HSE06+D3 run on tetragonal MgO2Sn (space group I4mm), biaxially strained by -0.5% in the (100) plane finished: theoretical electronic band gap = 2.96 eV
GGA-PBEsol run on rhombohedral F6SrTi (space group R-3m), biaxially strained by -0.75% in the (0001) plane finished: theoretical electronic band gap = 4.39 eV
HSE run on cubic F6TiZn (space group Fm-3m) finished: theoretical electronic band gap = 6.86 eV
HSE run on cubic Hg3S4Sn (space group P-43m) finished: theoretical electronic band gap = 1.02 eV
HSE06+D3(BJ) run on trigonal HfO6TiZr (space group P3m1) finished: theoretical electronic band gap = 3.81 eV
HSE run on trigonal GeSi5 (space group P3m1) finished: theoretical electronic band gap = 1.13 eV
HSEsol run on hexagonal Al3Si2Y3Zn (space group P-62m) finished: theoretical electronic band gap = 0.00 eV
GGA-PBEsol run on trigonal Ba2CaS3 (space group P-3m1) finished: theoretical electronic band gap = 1.93 eV
HSEsol run on cinnabar-type HgSe (space group P3121), on the lattice of CdSe finished: theoretical electronic band gap = 1.16 eV; vs experimental value: unstrained HgSe (F-43m): band gap 0.0 eV (zero-gap material)
HSE run on rhombohedral Ir2Zn3 (space group R-3m) finished: theoretical electronic band gap = 0.00 eV
DD-r2SCANH+SOC run on ordered chalcopyrite P2SnZn, biaxially strained by +0.8% in the (100) plane finished: theoretical electronic band gap = 1.60 eV; vs experimental value: P2SnZn (chalcopyrite, I-42d): band gap 1.45 eV (300 K, direct, undoped)
HSE run on tetragonal LiNSSr2 (space group P4/mmm), at the lattice parameters of LiCa2NS (remark: doubtful) finished: theoretical electronic band gap = 0.62 eV
HSE run on In3AlAs3Bi (space group R3m) finished: theoretical electronic band gap = 0.00 eV
TM run on α-PbO (space group P4/nmm), -0.8% uniaxial strain along [100] finished: theoretical electronic band gap = 1.21 eV; vs experimental value: unstrained PbO (P4/nmm): band gap 1.94 eV (300 K, optical absorption)
GGA-PBEsol run on rhombohedral AlInN4Sc2 (space group R-3m), uniaxial strain ∥ [0001]: +1% finished: theoretical electronic band gap = 1.33 eV
r2SCAN+rVV10 run on tetragonal O3W (space group P4/ncc), biaxially strained by -2% in the (001) plane finished: theoretical electronic band gap = 1.71 eV; vs experimental value: unstrained O3W (P21/c): band gap 2.8 eV (approximate)